Q: What does r2SCAN give for LaAg2Ga2 (I4/mmm)?
A: The volume is 21 Å³ per atom.

Task: estimate the HSE06 result for Ga3AlN3P (R3m) (Cm order with 50% unlike pairs).
Answer: calculated band gap 0.9 eV

Task: estimate the r²SCAN+D3(BJ) result for AgAuS$_2$ (No. 12) (ε$_{biax}$ = +0.75% in the (010) plane).
Answer: lattice constant a 7.597 Å, lattice constant b 3.507 Å, lattice constant c 6.623 Å, density 7.571 g/cm³, mean distance to the nearest neighbour 2.389 Å and shortest distance from Au to its first shell of neighbours 2.373 Å

Experimentally, Pd3Sn (Pm-3m) has a volume of 15.71 Å³/atom (diffraction).
Task: estimate the SCAN+rVV10 result for Pd$_3$Sn (No. 194).
Answer: volume 16 Å³ per atom

Task: estimate the GAM result for CrRhF6 (P-31c) (on the lattice of CuRhF6).
Answer: net moment 0.4 μB per atom

Task: estimate the PBEsol result for Na2Zn2BiAs (P-4m2).
Answer: energy of formation -0.1 eV per atom

Q: What does EAM (force field) give for Co$_3$Al$_2$ (No. 166) (+1.6% axial strain in the [0001] direction)?
A: The energy relative to the unstrained cell is 1.172 meV/atom and the uniaxial stress, positive in tension is 1.668 GPa.

As measured, WB2 (P63/mmc) has a bulk modulus of 349 GPa (powder, ultrasonic).
Task: estimate the r2SCAN result for AlB2-type tungsten diboride.
Answer: bulk modulus 336 GPa

In the lab, RbTaCl6 (phase not stated) shows a formation enthalpy of -1363.9 kJ/mol, or -1.767 eV/atom (single crystal, 298 K).
Task: estimate the PBEsol result for RbTaCl$_6$ (No. 166).
Answer: energy of formation -1.6 eV per atom

Q: What does PBEsol+SOC give for CrPt9Ag2 (P4/mmm)?
A: The net moment is 0.2 μB per atom.

Q: What does r²SCAN+rVV10 give for Sr$_2$FeMoS$_6$ (No. 225) (remark: doubtful)?
A: The density of states within about 0.2 eV of the Fermi level is 0.438 states/eV per atom, the spin polarisation near the Fermi level is -42.09 % and the largest spin moment on one atom is 3.440 μB.

Q: What does SevenNet-0 (machine-learned potential) give for MgAs$_4$O$_8$ (No. 2) (remark: doubtful: it includes the strain energy of another functional's geometry)?
A: The energy of formation is -1.3 eV per atom.

Q: What does r2SCAN give for Ba$_2$Fe$_2$O$_7$ (No. 227)?
A: The energy of formation is -1.6 eV per atom.

Task: estimate the MACE-MPA-0 (machine-learned potential) result for Fe$_6$PtNi (No. 225).
Answer: bulk modulus 160 GPa

As measured, unstrained C16H24Cl2N2O4 (P-1) has a volume of 8.71 Å³/atom (100 K, diffraction).
Q: What does rVV10 give for C16H24Cl2N2O4 (P-1) (+2% biaxial strain in the (001) plane)?
A: The volume is 9 Å³ per atom.

Q: What does HSE06+D3(BJ) give for MgNSe$_3$ (No. 148) (remark: doubtful: it includes the strain energy of another functional's geometry)?
A: The energy of formation is -0.1 eV per atom.

Q: What does PBEsol give for Cd$_2$Sn$_2$STe$_3$ (No. 99)?
A: The density of states within about 0.2 eV of the Fermi level is 0.283 states/eV per atom.

Task: estimate the HSE06+D3(BJ) result for AgSbS16F6 (C2/c).
Answer: lowest optical phonon at the zone centre (negative if imaginary) 26.56 cm⁻¹

Q: What does MACE-MPA-0 (machine-learned potential) give for V$_3$Mn$_4$Ga (No. 166)?
A: The lowest optical phonon at the zone centre (negative if imaginary) is 169.2 cm⁻¹.

Q: What does r2SCAN give for C$_6$H$_{28}$N$_6$S$_6$Si$_2$ (No. 2)?
A: The energy of formation is -0.3 eV per atom.

Q: What does PET-OMat-S (machine-learned potential) give for BeHg3S4 (P-43m) (at 0.5 GPa)?
A: The volume is 23 Å³ per atom.

Task: estimate the PBEsol result for Ni$_3$CoInBi (No. 187).
Answer: elastic constant C33 283.3 GPa, elastic constant C44 21.39 GPa, Poisson's ratio (Hill average) 0.408, longitudinal speed of sound in a polycrystal 4.215 km/s, transverse speed of sound in a polycrystal 1.661 km/s and elastic Debye temperature 232.5 K

Task: estimate the rev-vdW-DF2 result for titanium ditelluride (No. 186).
Answer: density of states within about 0.2 eV of the Fermi level 0.521 states/eV per atom

Q: What does SOGGA give for Ni3AuC (Pm-3m) (on the lattice of Ni3AuO)?
A: The bulk modulus is 222 GPa.